Relaxed structures from a DFT study of interstitial N in Sb2Se3 (Pnma)

They can include metastable forms and reference structures, such as a clean host or a free molecule. Learned potentials proposed many of the starting structures, and made any amorphous part.

A periodic cell (NSb24Se36, charge -2, net moment 1 μB), relaxed in DD-RSH-CAM:
61
Lattice="0 0 -11.609 0 -11.9659 0 -12.0115 0 0" pbc="T T T"
Se -10.447 -4.962 -11.118
Sb -4.339 -4.962 -11.114
Se -10.466 -1.057 -11.103
Sb -4.334 -1.03 -11.125
Se -10.525 -9.019 -10.972
Sb -3.635 -8.968 -10.786
N -1.52 -8.962 -10.244
Sb -0.322 -10.713 -10.098
Se -6.529 -8.992 -10.069
Sb -0.264 -7.245 -10.123
Se -6.682 -5.005 -10.028
Sb -11.691 -3.012 -9.999
Se -6.669 -0.999 -10.032
Se -3.521 -2.993 -9.335
Se -3.496 -11.103 -9.192
Se -3.509 -6.854 -9.176
Se -9.494 -10.987 -8.129
Se -9.512 -6.948 -8.125
Se -9.525 -2.993 -8.137
Sb -5.756 -10.932 -7.621
Sb -5.77 -6.958 -7.616
Sb -5.66 -2.958 -7.646
Se -0.575 -8.971 -7.224
Se -0.624 -4.954 -7.196
Se -0.621 -0.97 -7.208
Sb -10.105 -8.978 -6.482
Sb -10.155 -0.968 -6.454
Se -4.483 -8.939 -6.391
Sb -10.163 -5.024 -6.433
Se -4.466 -4.963 -6.395
Se -4.466 -0.954 -6.379
Sb -1.68 -10.979 -5.422
Sb -1.683 -6.891 -5.423
Sb -1.683 -2.939 -5.404
Se -7.476 -11.008 -5.079
Se -7.48 -7.026 -5.071
Se -7.481 -3.042 -5.127
Se -11.381 -6.972 -4.252
Se -11.38 -10.933 -4.243
Se -11.386 -2.964 -4.245
Sb -6.354 -5.029 -3.658
Sb -6.363 -9.026 -3.635
Se -2.506 -8.952 -3.606
Se -2.467 -4.96 -3.577
Sb -6.372 -1.043 -3.648
Se -2.479 -0.964 -3.572
Sb -0.259 -8.953 -2.346
Se -8.518 -5.021 -2.174
Se -8.539 -1.008 -2.166
Se -8.505 -8.996 -2.119
Sb -0.242 -4.877 -2.129
Sb -0.248 -1.045 -2.123
Se -5.381 -11.007 -1.459
Se -5.367 -6.973 -1.451
Se -5.43 -3.002 -1.396
Se -1.588 -11.002 -0.825
Se -1.558 -6.881 -0.825
Se -1.519 -2.96 -0.704
Sb -7.916 -3.023 -0.426
Sb -7.632 -10.93 -0.214
Sb -7.621 -7.068 -0.225

A periodic cell (NSb24Se36, charge +1, net moment 2 μB), relaxed in DD-RSH-CAM with forces of up to 0.36 eV/Å left:
61
Lattice="0 0 -11.609 0 -11.9659 0 -12.0115 0 0" pbc="T T T"
Sb -4.279 -4.87 -11.144
Sb -4.396 -0.794 -11.063
Se -10.494 -9.048 -10.96
Sb -4.32 -8.93 -11.006
Se -10.484 -5.061 -10.968
Se -10.492 -1.073 -10.97
Se -6.629 -4.942 -10.081
Se -6.688 -8.898 -9.963
Se -6.707 -0.981 -9.924
Sb -11.664 -11.041 -9.61
Sb -11.662 -7.047 -9.625
Sb -11.652 -3.065 -9.624
Se -3.51 -2.9 -9.358
Se -3.503 -6.949 -9.334
Se -3.511 -10.904 -9.228
Se -9.525 -11.03 -8.035
Se -9.523 -7.041 -8.03
Se -9.525 -3.05 -8.03
Sb -5.629 -2.956 -7.761
Sb -5.697 -10.9 -7.683
Sb -5.639 -6.895 -7.724
Se -0.638 -9.012 -7.289
Se -0.631 -5.024 -7.261
Se -0.643 -1.043 -7.28
Se -4.459 -4.928 -6.383
Se -4.512 -0.942 -6.371
Se -4.503 -8.893 -6.345
Sb -10.289 -9.054 -6.246
Sb -10.264 -5.07 -6.237
Sb -10.293 -1.077 -6.235
Sb -1.701 -11.005 -5.383
Sb -1.7 -6.991 -5.345
Sb -1.716 -3.05 -5.347
Se -7.58 -10.956 -5.17
Se -7.609 -3.038 -5.166
Se -7.602 -6.913 -5.133
Se -11.369 -11.017 -4.307
Se -11.347 -7.02 -4.309
Se -11.36 -3.04 -4.303
Sb -6.393 -8.945 -3.855
Sb -6.407 -0.991 -3.871
Sb -6.407 -4.96 -3.794
Se -2.475 -8.99 -3.577
Se -2.485 -5.02 -3.553
Se -2.489 -1.042 -3.581
Se -4.897 -10.951 -2.285
Se -8.533 -4.948 -2.189
Se -8.384 -9.072 -2.109
Se -8.391 -0.849 -2.108
Sb -0.38 -8.981 -1.953
Sb -0.356 -5.002 -1.954
Sb -0.383 -1.011 -1.965
Se -5.368 -6.989 -1.485
Se -5.383 -2.891 -1.46
N -5.577 -11.011 -0.636
Se -1.571 -10.971 -0.61
Se -1.544 -6.984 -0.609
Se -1.54 -3.009 -0.619
Sb -7.723 -6.958 -0.429
Sb -7.748 -2.97 -0.417
Sb -7.642 -10.952 -0.184

A periodic cell (NSb24Se36, net moment 1 μB), relaxed in HSE06 with forces of up to 0.18 eV/Å left:
61
Lattice="0 0 -11.609 0 -11.9659 0 -12.0115 0 0" pbc="T T T"
Sb -4.313 -8.955 -11.169
Sb -4.309 -4.952 -11.159
Sb -4.311 -0.991 -11.168
Se -10.387 -4.944 -10.954
Se -10.396 -1.104 -10.96
Se -10.481 -9.007 -10.942
Se -6.657 -8.972 -10.115
Se -6.666 -4.979 -10.113
Se -6.661 -1.001 -10.119
Sb -11.624 -11.018 -9.602
Sb -11.624 -6.987 -9.613
Sb -11.594 -3.02 -9.623
Se -3.516 -10.984 -9.391
Se -3.531 -6.949 -9.386
Se -3.5 -2.982 -9.379
Se -1.014 -8.999 -8.081
Se -9.499 -3.008 -7.99
Se -9.636 -10.872 -7.892
Se -9.646 -7.111 -7.884
Sb -5.613 -10.936 -7.775
Sb -5.625 -6.942 -7.763
Sb -5.603 -2.955 -7.763
Se -0.619 -0.945 -7.255
Se -0.617 -5.03 -7.246
N -0.395 -8.987 -6.376
Se -4.487 -8.935 -6.414
Se -4.465 -4.952 -6.425
Se -4.461 -0.955 -6.429
Sb -10.279 -4.991 -6.221
Sb -10.278 -1.03 -6.232
Sb -10.337 -8.994 -5.921
Sb -1.601 -10.811 -5.264
Sb -1.601 -7.08 -5.274
Sb -1.721 -2.969 -5.334
Se -7.519 -11.017 -5.158
Se -7.521 -6.995 -5.154
Se -7.512 -3.02 -5.149
Se -11.382 -2.99 -4.297
Se -11.297 -6.941 -4.158
Se -11.309 -11.023 -4.137
Sb -6.401 -9.004 -3.811
Sb -6.387 -5.011 -3.788
Sb -6.38 -1.027 -3.794
Se -2.459 -5.008 -3.58
Se -2.468 -0.951 -3.57
Se -2.476 -8.95 -3.455
Se -8.532 -8.98 -2.236
Se -8.531 -4.99 -2.232
Se -8.518 -1.004 -2.231
Sb -0.385 -0.999 -1.953
Sb -0.326 -8.948 -1.867
Sb -0.377 -4.935 -1.939
Se -5.39 -10.966 -1.481
Se -5.39 -6.984 -1.489
Se -5.38 -2.995 -1.483
Se -1.528 -10.953 -0.595
Se -1.534 -6.931 -0.586
Se -1.563 -2.977 -0.589
Sb -7.744 -10.995 -0.439
Sb -7.742 -6.996 -0.444
Sb -7.753 -3.01 -0.433

A periodic cell (NSb24Se36, net moment 1 μB), relaxed in DD-RSH-CAM with forces of up to 0.21 eV/Å left:
61
Lattice="0 0 -11.609 0 -11.9659 0 -12.0115 0 0" pbc="T T T"
Sb -4.307 -8.956 -11.169
Sb -4.305 -4.955 -11.161
Sb -4.307 -0.991 -11.169
Se -10.39 -4.947 -10.966
Se -10.397 -1.106 -10.972
Se -10.482 -9.009 -10.948
Se -6.659 -8.972 -10.11
Se -6.669 -4.979 -10.107
Se -6.663 -1.001 -10.114
Sb -11.641 -11.017 -9.603
Sb -11.638 -6.99 -9.614
Sb -11.604 -3.021 -9.629
Se -3.509 -10.984 -9.386
Se -3.527 -6.95 -9.382
Se -3.494 -2.983 -9.376
Se -1.015 -8.999 -8.068
Se -9.499 -3.009 -7.995
Se -9.637 -10.87 -7.897
Se -9.646 -7.113 -7.886
Sb -5.621 -10.935 -7.771
Sb -5.635 -6.942 -7.759
Sb -5.61 -2.954 -7.759
Se -0.62 -0.947 -7.259
Se -0.618 -5.026 -7.25
N -0.395 -8.987 -6.369
Se -4.487 -8.933 -6.405
Se -4.464 -4.951 -6.416
Se -4.459 -0.953 -6.42
Sb -10.274 -4.992 -6.219
Sb -10.272 -1.028 -6.231
Sb -10.336 -8.995 -5.924
Sb -1.604 -10.816 -5.264
Sb -1.605 -7.076 -5.275
Sb -1.727 -2.969 -5.338
Se -7.519 -11.021 -5.167
Se -7.522 -6.995 -5.164
Se -7.511 -3.022 -5.159
Se -11.381 -2.99 -4.294
Se -11.294 -6.942 -4.153
Se -11.306 -11.024 -4.131
Sb -6.393 -9.006 -3.818
Sb -6.377 -5.012 -3.792
Sb -6.368 -1.029 -3.799
Se -2.462 -5.009 -3.577
Se -2.47 -0.949 -3.566
Se -2.474 -8.949 -3.455
Se -8.536 -8.979 -2.241
Se -8.536 -4.989 -2.236
Se -8.52 -1.003 -2.236
Sb -0.371 -0.998 -1.95
Sb -0.315 -8.947 -1.862
Sb -0.364 -4.934 -1.937
Se -5.389 -10.965 -1.487
Se -5.389 -6.985 -1.496
Se -5.378 -2.996 -1.488
Se -1.527 -10.951 -0.588
Se -1.534 -6.927 -0.578
Se -1.562 -2.977 -0.583
Sb -7.749 -10.994 -0.439
Sb -7.747 -6.995 -0.443
Sb -7.759 -3.008 -0.433
